DFT results

AuSr<sub>2</sub>As [Fm-3m] by LDA -> mean atomic volume 25 A^3/atom
CuV<sub>3</sub> [Pm-3n] by BEEF-vdW -> mean atomic volume 13 A^3/atom
C15 Co<sub>2</sub>Yb, +2% isotropic strain within the (001) plane by LDA (remark: doubtful) -> mean atomic volume 13 A^3/atom [measured: unstrained Co2Yb (Fd-3m): volume = 15.04 Å³/atom (diffraction)]
RuTa<sub>3</sub> [P4/mmm] by HSE06 -> mean atomic volume 17 A^3/atom
Zn<sub>2</sub>SiO<sub>4</sub> [I-42m], uniaxial [001] strain of +1% by LDA -> mean atomic volume 12 A^3/atom [measured: unstrained Zn2SiO4 (R-3): volume = 12.42 Å³/atom (diffraction)]
InCuIrHf [F-43m] by HSE12s+SOC -> mean atomic volume 17 A^3/atom
In<sub>2</sub>Au [Fm-3m], uniaxial [110] strain of -0.75% by optB88-vdW -> mean atomic volume 25 A^3/atom [measured: unstrained In2Au (Fm-3m): volume = 22.91 Å³/atom (diffraction)]
BaKSb [P6<sub>3</sub>/mmc] by PET-OMat-S (machine-learned potential) -> mean atomic volume 40 A^3/atom
VSrF<sub>6</sub> [R-3m] by HSE06 -> mean atomic volume 13 A^3/atom
Zr<sub>2</sub>Hf [P-62m] by PBEsol -> mean atomic volume 22 A^3/atom
wurtzite CdS [P6<sub>3</sub>mc] by LDA -> mean atomic volume 24 A^3/atom [measured: volume = 25.12 Å³/atom (diffraction)]
PbZn<sub>2</sub>O<sub>4</sub> [Cmmm] by r2SCAN -> mean atomic volume 13 A^3/atom
TaHf<sub>3</sub>P<sub>4</sub> [P3m1] by r2SCAN+rVV10 -> mean atomic volume 17 A^3/atom
Pd<sub>2</sub>NiNa<sub>2</sub>Se<sub>4</sub> [Fmmm] by PBE0 -> mean atomic volume 23 A^3/atom
Mo<sub>3</sub>ZrCN<sub>3</sub> [P3m1] by SevenNet-l3i5 (machine-learned potential) -> mean atomic volume 11 A^3/atom
BiZnCsBr<sub>6</sub> [P312] by SevenNet-0 (machine-learned potential) -> mean atomic volume 41 A^3/atom
Zn<sub>2</sub>Pt<sub>2</sub>Rh<sub>2</sub>NbTi [C222] by PBEsol -> mean atomic volume 14 A^3/atom
Zn<sub>2</sub>MnBa<sub>2</sub>As<sub>2</sub>O<sub>2</sub> [I4/mmm], -0.5% isotropic strain within the (001) plane by r2SCAN+rVV10 -> mean atomic volume 19 A^3/atom
Ga<sub>2</sub>In [C2/m] by HSE06 -> mean atomic volume 21 A^3/atom
La5YO9 [P31m] by HSE06 -> mean atomic volume 16 A^3/atom
ThBaRb<sub>2</sub>Se<sub>4</sub> [P2/m] by PET-OMat-S+D3(BJ) (machine-learned potential) -> mean atomic volume 35 A^3/atom
AlTi<sub>4</sub>AsN<sub>2</sub> [P-6m2] by HSE06 -> mean atomic volume 13 A^3/atom
Ir<sub>2</sub>ZrSSe<sub>5</sub> [Cm], 1.5 GPa by r2SCAN+rVV10 -> mean atomic volume 21 A^3/atom
NaLa2TaS3O3 [Pc] by PBEsol -> mean atomic volume 19 A^3/atom
Sn<sub>3</sub>C [R-3m] by AM05 -> mean atomic volume 21 A^3/atom
SnAg<sub>2</sub>MgS<sub>4</sub> [I-4] by vdW-DF3-opt2 -> mean atomic volume 24 A^3/atom
ordered Cd<sub>0.5</sub>Zn<sub>0.5</sub>Se<sub>0.5</sub>Te<sub>0.5</sub> [P3m1] by B3LYP -> mean atomic volume 30 A^3/atom
HgCu<sub>2</sub>GeS<sub>2</sub>Te<sub>2</sub> [C2] by HSE06 -> mean atomic volume 24 A^3/atom
Sr<sub>3</sub>SSe<sub>2</sub> [P-3m1], 1 GPa by PBEsol+D3(BJ) -> mean atomic volume 27 A^3/atom
SbAlPAs [Cc] by LDA -> mean atomic volume 22 A^3/atom
8H-SiC [P63mc], -3% uniaxial strain along [1-100] by r2SCAN -> mean atomic volume 10 A^3/atom [measured: unstrained SiC (8-layer polytype, P63mc): volume = 10.34 Å³/atom (diffraction)]
AlGa<sub>4</sub>N<sub>2</sub>As<sub>3</sub> [R3m] by r2SCAN -> mean atomic volume 18 A^3/atom